Simulation summary

Compound; Space group; Case; Functional; Remark; Result; observed
pyrochlore La2Hf2O7; Fd-3m; -; HSE06, on the structure from r²SCAN; -; HSE06 electronic dielectric constant 4.05; -
chalcopyrite ZnSiAs2; I-42d; -; r2SCAN; -; "mean linear thermal expansion coefficient at 300 K within the full quasi-harmonic approximation (r2SCAN) 6.7 ppm/°C; fraction of the positive contribution to thermal expansion canceled by modes with negative Grüneisen parameters at 300 K (r2SCAN) 3 %"; -
B2 AuCd; -; -; r2SCAN; -; average volume per atom 18.8 Å^3/atom; volume 18.30 Å³/atom (diffraction)
GdTiTaO6; P312, #149; -; HSE06; the magnetic order is undecided; magnetic moment 0.78 μB per atom; -
Sr2CaSn2N2(100); P2_1/m, #11; -; r2SCAN; -; specific surface energy 0.58 J/m^2; -
Ag2Ga2TeS3; C2, #5; temperature: 300; Boltzmann equation in PET-MAD, on a structure that the potential relaxed and DFT didn't; -; "off-diagonal share of the lattice thermal conductivity at 300 K in an MLIP-based BTE calculation 17.10 %; 4ph share of the total scattering rate of heat-carrying phonons at 300 K (phonon BTE with an ML potential) 23.8 %; MLIP-BTE mean free path Λ50 at 50% thermal conductivity accumulation at 300 K 7.5 nm; κL along a at 300 K (MLIP, BTE) 0.69 W/(m K); MLIP-BTE κl ∥ b at 300 K 0.65 W/(m K); κph ∥ c (300 K, BTE, ML potential) 0.73 W/(m K)"; -
LiNbO3-type ZnSnO3; R3c; -; r2SCAN; -; "crystallographic density Dx 6.86 g cm⁻³; energy relative to competing phases 32 meV atom⁻¹; crystal binding energy relative to isolated atoms 4.39 eV/atom"; -
TiMo; Pm-3m, #221; without spin polarization; r2SCAN; -; average volume per atom 15.7 Å^3/atom; -
La5AlSi2O13; Pm, #6; -; r2SCAN; -; formation energy -3.60 eV/atom; -
ordered In0.2Ga0.8As; Imm2, #44; -; HSE06; -; "calculated Eg^dir 1.08 eV; calculated Eg (with SOC) 0.99 eV"; "In0.2Ga0.8As (alloy, F-43m): band gap 1.13 eV (film, 300 K, direct, epitaxial single crystal on (100) GaAs, n = 1e17 to 1e18 cm-3, electroreflectance), band gap 1.13 eV (film, 300 K, direct; epitaxial single crystal on (100) GaAs, n = 1e17-1e18 cm-3, electroreflectance)"
Bi4Sb3S; Pm, #6; -; r²SCAN+rVV10; -; "crystallographic density Dx 8.19 g cm⁻³; energy relative to competing phases 94 meV atom⁻¹; crystal binding energy relative to isolated atoms 2.69 eV/atom; density of states at the Fermi energy 0.40 per eV per atom"; -
W3Fe3C; Fd-3m, #227; -; r²SCAN, from the optical spectrum; -; Drude plasma energy ħω_p 2.60 eV; -
Fe7Co4Ga; P-1; -; r2SCAN; -; magnetic moment 2.20 μB per atom; -
Cu2TiTe3; C2/m; -; r²SCAN+rVV10; -; B0 51 GPa; -
GaP3O9; Cc, #9; -; r2SCAN; -; "modulus of rigidity 54 GPa; Young's modulus E 129 GPa"; -
AgAuO2; C2/m, #12; -; r2SCAN; -; formation energy -0.18 eV/atom; -
Pr2Er3Se6; C2/m; -; anisotropic Eliashberg theory in r²SCAN; -; anisotropic Eliashberg Tc (r2SCAN) 0.3 K; -
MgTi4Co5; R-3m; -; Meep, on r²SCAN; -; "image contrast of the mask's dense lines 93.5 %; mask's best-focus shift between two pitches 13.2 nm"; -
Hf2TaMn3; P6_3/mmc, #194; -; PBEsol; -; formation energy -0.18 eV/atom; -
V2O5; P4/n, #85; -; HSEsol; -; average volume per atom 12.8 Å^3/atom; V2O5 (Pmmn): volume 12.91 Å³/atom (diffraction)
TiV3; Cmmm, #65; -; r2SCAN; -; "crystallographic density Dx 5.75 g cm⁻³; energy relative to competing phases 70 meV atom⁻¹; crystal binding energy relative to isolated atoms 4.62 eV/atom; density of states at the Fermi energy 1.28 per eV per atom"; -
GdHIF; R-3m, #166; -; HSE06; -; calculated bandgap 4.41 eV; -
Ti2GeH; I4/mcm, #140; -; r2SCAN; -; B0 149 GPa; -
Sr3MnTi2O9; P-3m1, #164; -; r²SCAN+U; -; "modulus of rigidity 124 GPa; Young's modulus E 305 GPa"; -